| formula | symmetry | case | functional | calculated band gap [eV] | experiment |
|---|---|---|---|---|---|
| tetragonal Ca2TeSe | No. 123 | - | evGW0@r²SCAN | 1.64 | - |
| orthorhombic LuVAsO | No. 51 | - | SCAN+rVV10 | 0.49 | - |
| SnCd3Se4 | I4/mmm | -3% biaxial strain in the (001) plane | LDA (VWN) | 0.00 | - |
| triclinic MnGe2F6 | No. 2 | - | evGW0@r²SCAN | 6.59 | - |
| 2H-YCuO2 | - | - | TPSS | 2.72 | YCuO2 (phase not stated): optical gap 3.5 eV |
| triclinic C6H16CoN10O8 | No. 2 | (001) plane strained biaxially by +1.2% | optPBE-vdW | 0.81 | - |
| tetragonal KCu4S3 | No. 123 | - | DFT-r2SCAN | 0.00 | band gap 0 eV (metallic, no gap) |
| rhombohedral LiIrSi2O6 | No. 146 | - | DFT-HSE06 | 4.54 | - |